AgBP2S6 [C2] by PW91 -> hole mass (harmonic mean over directions) 0.935 m_e
InGaAl2Sb4 [I-42m, No. 121] by PBEsol -> volume 30.3 Å³/atom
Hf2ZrTi2N5 [I4/mmm, No. 139], O replacing N (ON) (next to 4 Hf, 1 Ti and 1 Zr), 20% O doping by PBE -> density of states within about 0.4 eV of the Fermi level 0.366 states/eV per atom
TlSe [I4/mcm], (101) surface, 7.8 Å film by PBE -> electron affinity 4.24 eV
(1 1 0)-oriented half-Heusler NiMnSb surface, film 8.3 angstroms in thickness by PBE -> surface energy 1.20 J/m2
Co3Ni3P4 [Pmm2, No. 25], neutral P-on-Co antisite defect (PCo) (site 2 of 2), 30-atom supercell, referenced to the pure elements by PBE -> formation energy 2.71 eV
PbCdI4 [P3m1, No. 156], neutral Cd-on-Pb antisite defect (CdPb), 24-atom supercell, referenced to the pure elements by r²SCAN+rVV10 (remark: doubtful: it includes the strain energy of another functional's geometry) -> formation energy 0.12 eV
Cd3F2Br4 [I4/mmm, No. 139] by PBE -> shear modulus (Hill average) 9.10 GPa, Young's modulus (Hill average) 24.48 GPa, elastic constant C11 39.44 GPa, elastic constant C12 18.99 GPa, elastic constant C13 10.47 GPa
Pb4SnS4Se [R3m, No. 160], Sb replacing Pb (SbPb) (site 3 of 4), 8.33% Sb doping by revTPSS -> calculated gap between filled and empty levels 0.000 eV
AlGa2P3O12 [C2, No. 5] by PBE -> energy of mixing from GaPO4 and AlPO4 in the P3121 structure 0.478 meV/atom
(11-20)-oriented GaAl2P3 surface [P3m1, No. 156], film 5.8 angstroms in thickness by WC -> ionization potential 5.59 eV
(11-20)-oriented TiSi3C4 surface [P3m1, No. 156], film 7.8 angstroms in thickness by r²SCAN -> electron affinity 3.79 eV
dicobalt carbide (Co2C) [Pnnm, No. 58], (0 0 1) surface plane, film 5.7 angstroms in thickness by LDA -> calculated band gap 0.00 eV
ZnCdIn4O8 [F-43m, No. 216] by PBE -> volume 13.9 Å³/atom
Bi5SbTe9, neutral Bi-on-Te antisite defect (BiTe) (site 7 of 9) in a sheet, 30-atom host supercell by PBEsol (remark: doubtful) -> work function 5.23 eV
Mo2S3Se [Cm, No. 8], nanosheet, layer count 2 by HSE06@PBE -> calculated band gap 1.62 eV [observed: Mo2S3Se (alloy, P63/mmc): optical gap = 1.79 eV (1 layer, photoluminescence)]
(0 1 0)-oriented diaspore-type HGaO2 surface, film 6.0 angstroms in thickness by HSE06@PBE -> ionization potential 8.75 eV
(1 0 0)-oriented TaNbN surface [P4/nmm, No. 129], film 7.8 angstroms in thickness by LDA (remark: doubtful: it includes the strain energy of another functional's geometry) -> surface energy 2.81 J/m2
(0 1 0)-oriented K2PbSiTe4 surface [C2/m, No. 12], film 4.2 angstroms in thickness by WC (remark: doubtful: it includes the strain energy of another functional's geometry) -> surface energy 0.10 J/m2
4H-carborundum by PBEsol -> calculated band gap 2.10 eV [observed: band gap = 3.1 eV (4H, 298 K)]
(1 0 0)-oriented CoFe surface [Cmmm, No. 65], film 5.6 angstroms in thickness by PET-OMat-S (machine-learned potential) -> surface energy 2.65 J/m2
alpha-Sn [Fd-3m], neutral Cu interstitial, 32-atom cell, from the pure elements by vdW-DF2 (remark: doubtful) -> formation energy 1.27 eV
Pt2Ni3 [C2/m], (100) surface, 11.2 Å film by PBEsol -> magnetic moment 0.61 μB/atom
TlAlBr4 [C2/m, No. 12], nanosheet, 1-layer slab by LDA -> calculated smallest direct gap 2.975 eV
MoSi2-type Hf2Cu [I4/mmm, No. 139], Mn replacing Hf (MnHf), site fraction 1/18 by PBE -> substitution energy 1.17 eV
IrNiSi2 [Pmn21, No. 31] by PBE -> lattice constant a 3.475 Å, lattice constant b 5.265 Å, lattice constant c 5.919 Å, density 9.418 g/cm³, mean distance to the nearest neighbour 2.369 Å, shortest distance between two atoms 2.361 Å
Ga3Al2Sb5 [Cm, No. 8], Ge replacing Ga (GeGa) (site 2 of 3), site fraction 1/9 by PBEsol -> lattice constant a 7.576 Å, lattice constant b 4.368 Å, lattice constant c 17.79 Å, mean distance from the doped site to its 4 nearest neighbours 2.705 Å, change in volume per atom 0.953 %
Cd2PCl, (11-20) film, about 9 Å thick (on the ordered crystal's own axes) by HSE06@PBE -> ionization potential 5.80 eV
ScAlN2 [P3m1, No. 156], neutral N-site vacancy (VN) (next to 3 Al and 1 Sc), 36-atom supercell, referenced to the pure elements by LDA (remark: doubtful: it includes the strain energy of another functional's geometry) -> formation energy 5.71 eV
(1 1 0)-oriented B2 MgAg surface, film 9.3 angstroms in thickness by PBEsol+D3 -> work function 4.04 eV
indium oxide chloride (InOCl) [Pmmn, No. 59], nanosheet, 1-layer slab by PBEsol+D3 -> ionization potential 7.68 eV
(1 1 0)-oriented IrCu surface [P4/mmm, No. 123], film 3.8 angstroms in thickness by r²SCAN -> work function 5.22 eV